{"formula": "BiCa", "sg": "P6₃/mmc, #194", "case": "biaxial ε∥ = +0.8%, (0001) plane", "xc": "GGA-PBEsol", "near-Fermi-level density of states (DOS, window half-width ≈ 0.2 eV) [states/eV per atom]": 0.342, "⟨vF⟩ [10⁵ m/s]": 7.630, "average in-plane stress (tensile positive) [GPa]": 0.643}
{"formula": "Mo₂PtRh", "sg": "P4/mmm, #123", "xc": "LDA", "near-Fermi-level density of states (DOS, window half-width ≈ 0.2 eV) [states/eV per atom]": 0.724, "⟨vF⟩ [10⁵ m/s]": 4.636}
{"formula": "MgZnZr", "sg": "P4/nmm, #129", "xc": "HISS", "near-Fermi-level density of states (DOS, window half-width ≈ 0.2 eV) [states/eV per atom]": 0.450}
{"formula": "B2 AlRu", "case": "biaxial ε∥ = +0.5%, (110) plane", "xc": "vdW-DF-cx", "near-Fermi-level density of states (DOS, window half-width ≈ 0.2 eV) [states/eV per atom]": 0.811, "⟨vF⟩ [10⁵ m/s]": 5.468, "E(ε) − E(0) [meV atom⁻¹]": 0.901, "average in-plane stress (tensile positive) [GPa]": 2.060}
{"formula": "CrCu₃", "sg": "Fm3̄m, #225", "xc": "vdW-DF-cx", "remark": "not the ground state", "near-Fermi-level density of states (DOS, window half-width ≈ 0.2 eV) [states/eV per atom]": 0.578, "⟨vF⟩ [10⁵ m/s]": 4.316, "spin polarization near EF [%]": 4.67, "largest local spin magnetic moment μ_spin [μB]": 3.049}
{"formula": "InGa2Te2", "sg": "R3m", "xc": "LDA", "near-Fermi-level density of states (DOS, window half-width ≈ 0.2 eV) [states/eV per atom]": 0.322}
{"formula": "ordered Hf₀.₅Zr₀.₅RuAs", "sg": "P4̄m2, #115", "xc": "LDA", "near-Fermi-level density of states (DOS, window half-width ≈ 0.2 eV) [states/eV per atom]": 1.188}
{"formula": "Hf₃Se₂", "sg": "I4/mmm, #139", "case": "uniaxially strained by +1% along [110]", "xc": "r²SCAN", "near-Fermi-level density of states (DOS, window half-width ≈ 0.2 eV) [states/eV per atom]": 0.296}
{"formula": "AlGaLu₃N₅", "sg": "I4mm, #107", "case": "at the lattice parameters of Sc₃GaAlN₅", "xc": "AM05", "near-Fermi-level density of states (DOS, window half-width ≈ 0.2 eV) [states/eV per atom]": 0.014}
{"formula": "L21 AlCo₂Ta", "case": "uniaxially strained by -1.5% along [110]", "xc": "HSE", "near-Fermi-level density of states (DOS, window half-width ≈ 0.2 eV) [states/eV per atom]": 0.145, "spin polarization near EF [%]": 90.58, "largest local spin magnetic moment μ_spin [μB]": 1.368, "E(ε) − E(0) [meV atom⁻¹]": 3.136, "σ_uniaxial (tensile > 0) [GPa]": -5.073, "measured": "unstrained AlCo2Ta (Fm-3m): ordered moment = 0.75 μB (for Co)"}
{"formula": "MoAu6Zn", "sg": "P4/mmm", "xc": "GGA-PBEsol", "near-Fermi-level density of states (DOS, window half-width ≈ 0.2 eV) [states/eV per atom]": 0.792, "spin polarization near EF [%]": -18.47, "modulus of rigidity (Hill average) [GPa]": 21.96, "Hill Young's modulus EH [GPa]": 62.90, "single-crystal elastic constant C11 [GPa]": 164.6, "single-crystal elastic constant C12 [GPa]": 146.5}
{"formula": "La₂NiZn", "sg": "Amm2, #38", "xc": "HSE", "near-Fermi-level density of states (DOS, window half-width ≈ 0.2 eV) [states/eV per atom]": 0.718, "⟨vF⟩ [10⁵ m/s]": 2.552}
{"formula": "C11b Cr2Al", "sg": "I4/mmm", "case": "+0.8% biaxial strain in the (110) plane", "xc": "TM", "near-Fermi-level density of states (DOS, window half-width ≈ 0.2 eV) [states/eV per atom]": 0.833, "⟨vF⟩ [10⁵ m/s]": 2.802, "E(ε) − E(0) [meV atom⁻¹]": 1.934, "average in-plane stress (tensile positive) [GPa]": 3.117}
{"formula": "P₂W", "sg": "Immm, #71", "case": "at the lattice parameters of TaP₂", "xc": "vdW-DF", "near-Fermi-level density of states (DOS, window half-width ≈ 0.2 eV) [states/eV per atom]": 0.649}
{"formula": "Cu₂IrTi", "sg": "P4mm, #99", "case": "at the lattice parameters of TiCu₂Al", "xc": "HSE", "near-Fermi-level density of states (DOS, window half-width ≈ 0.2 eV) [states/eV per atom]": 0.488, "⟨vF⟩ [10⁵ m/s]": 4.261}
{"formula": "1T-Se₂Ta", "xc": "GGA-PBEsol", "near-Fermi-level density of states (DOS, window half-width ≈ 0.2 eV) [states/eV per atom]": 0.527, "⟨vF⟩ [10⁵ m/s]": 5.174}